At the GGA-PBEsol level, a cadmium-on-lithium substitution in antifluorite Li2S (1 out of 32) shows a calculated widest gap near the Fermi level of 2.641 eV and a calculated gap between filled and empty levels of 0.170 eV.

At the TPSS level, ordered Ga0.5Al0.5As (space group P2/m) shows a calculated widest gap near the Fermi level of 0.205 eV and a calculated gap between filled and empty levels of 0.205 eV.

At the PW91 level, an antimony-on-magnesium substitution (site 2 of 2) in Mg3B2S6 (space group Pnnm) (Sb doping level: 8.33%) shows a calculated widest gap near the Fermi level of 1.526 eV and a calculated gap between filled and empty levels of 0.000 eV.

At the rev-vdW-DF2 level, a neutral Mo-on-W antisite in WMoO6 (space group Pm) (32-atom cell) shows a calculated widest gap near the Fermi level of 1.370 eV and a calculated gap between filled and empty levels of 1.370 eV.

Experiment gives HfTiO4 (orthorhombic, Pbcn) an optical gap of 3.42 eV (nanostructure, nanocrystalline sputtered film, allowed indirect transition, optical transmission). According to GGA-PBE, Pd substituting for Ti in HfTiO4 (space group Pmma) (12.5% Pd) has a calculated widest gap near the Fermi level of 1.297 eV and a calculated gap between filled and empty levels of 1.297 eV.

At the GGA-PBE level, an antimony-on-platinum substitution in SnPtS3Se (space group P3m1) (doped with 25% antimony, biaxially strained by -0.8% in the ordered crystal's own (0001) plane) shows a calculated widest gap near the Fermi level of 0.298 eV and a calculated gap between filled and empty levels of 0.000 eV.

At the GGA-PBEsol level, Sb substituting for Cd (site 2 of 5) in Cd5SSe4 (space group Cm) (1 in 15) (remark: doubtful: the moment doesn't fit the electron count, so bands are partly filled on this k-mesh) shows a calculated widest gap near the Fermi level of 0.587 eV and a calculated gap between filled and empty levels of 0.000 eV.

According to HSEsol, a bismuth-on-tellurium substitution (next to 3 Cd and 1 Mg) in ordered Mg0.5Cd0.5Te (space group P3m1) (1 out of 18) has a calculated widest gap near the Fermi level of 0.998 eV and a largest spin moment on one atom of 0.361 μB.

As measured, BiSb3Te6 (alloy, R-3m) has a band gap of 0.17 eV (FTIR absorption edge). At the PBE0 level, BiSb3Te6 (space group Cm) shows a calculated widest gap near the Fermi level of 0.841 eV and a calculated gap between filled and empty levels of 0.841 eV.

In experiments on undoped ZnTe (phase not stated), the band gap is 2.25 eV (direct, mainly room-temperature values). According to SCAN, the neutral tellurium vacancy in ZnTe (space group P6_222) (calculated in a cell of 24 atoms) has a calculated widest gap near the Fermi level of 0.688 eV and a calculated gap between filled and empty levels of 0.688 eV.

According to GGA-PBE, matlockite-type BaFCl (space group P4/nmm) has a calculated widest gap near the Fermi level of 5.443 eV and a calculated gap between filled and empty levels of 5.443 eV.

According to GFN1-xTB (tight binding), a neutral sulfur-on-molybdenum antisite defect (next to 2 S and 4 Se) in WMo3S6Se2 (space group Pmm2) (calculated in a cell of 24 atoms) (remark: doubtful: it relaxed to a cell whose proportions differ from the given one's by over 8%) has a calculated widest gap near the Fermi level of 0.264 eV and a calculated gap between filled and empty levels of 0.000 eV.

According to DFT-LDA, YScAlN3 (space group P1) has a calculated widest gap near the Fermi level of 0.311 eV and a calculated gap between filled and empty levels of 0.311 eV.

At the GGA-PBEsol level, a neutral O vacancy (site 3 of 3) in HfTi3O8 (space group Cmmm) (24-atom cell) shows a calculated widest gap near the Fermi level of 2.521 eV and a calculated gap between filled and empty levels of 0.000 eV.

At the PBE+D3(BJ) level, a neutral H interstitial in Ga4TeSeS2 (space group P3m1) (32-atom cell) shows a calculated widest gap near the Fermi level of 0.264 eV and a calculated gap between filled and empty levels of 0.000 eV.

At the GGA-PBE level, normal spinel MgAl2O4 shows a calculated widest gap near the Fermi level of 5.623 eV and a calculated gap between filled and empty levels of 5.623 eV.

According to HSE, neutral interstitial helium in Si6Ge5C (space group Cm) (calculated in a cell of 36 atoms) has a calculated widest gap near the Fermi level of 0.802 eV and a calculated gap between filled and empty levels of 0.802 eV.

In the lab, undoped SiC (2H, P63mc) shows a band gap of 3.3 eV (298 K, indirect, approximate). According to PBEsol+D3(BJ), the neutral silicon vacancy in 2H-SiC (space group P6_3mc) (calculated in a cell of 36 atoms) has a calculated widest gap near the Fermi level of 1.504 eV and a calculated gap between filled and empty levels of 0.000 eV.

According to PBE0, ScCu2InO4 (space group P-3m1) has a calculated widest gap near the Fermi level of 2.996 eV and a calculated gap between filled and empty levels of 2.996 eV.

As measured, Ba0.5Sr0.5TiO3 (alloy, Pm-3m) has an optical gap of 3.05 eV (film, spin-coated at 5500 rpm on Si(100), annealed 850 C, reflectance Tauc plot). At the r²SCAN level, an iron-on-titanium substitution in BaSrTi2O6 (space group Pm) (1 out of 8) shows a calculated widest gap near the Fermi level of 0.705 eV and a calculated gap between filled and empty levels of 0.000 eV.

At the r2SCAN+rVV10 level, a tin-on-phosphorus substitution in LiPF6 (space group R-3) (1 in every 4, with +3% equibiaxial strain parallel to (0001) in the ordered crystal's frame) shows a calculated widest gap near the Fermi level of 6.970 eV and a calculated gap between filled and empty levels of 0.000 eV.

When In0.5Al0.5N (alloy, wurtzite, P63mc) is measured, the optical gap is 2.56 eV (film, sputtered on sapphire, degenerate n-type 10^20-10^21 cm-3, Burstein-Moss shifted). According to HSE, ordered In0.5Al0.5N (space group P3m1) has a calculated widest gap near the Fermi level of 1.290 eV and a calculated gap between filled and empty levels of 1.290 eV.

According to HSE06@PBE, MgCdZn4O6 (space group P3m1) has a calculated widest gap near the Fermi level of 2.156 eV and a calculated gap between filled and empty levels of 2.156 eV.

In experiments on unstrained TlBiS2 (R-3m), the band gap is 0.4 eV. According to HSE06@PBE, TlBiS2 (space group R-3m) (under +1.5% of biaxial strain in the (0001) plane) has a calculated widest gap near the Fermi level of 0.994 eV and a calculated gap between filled and empty levels of 0.994 eV.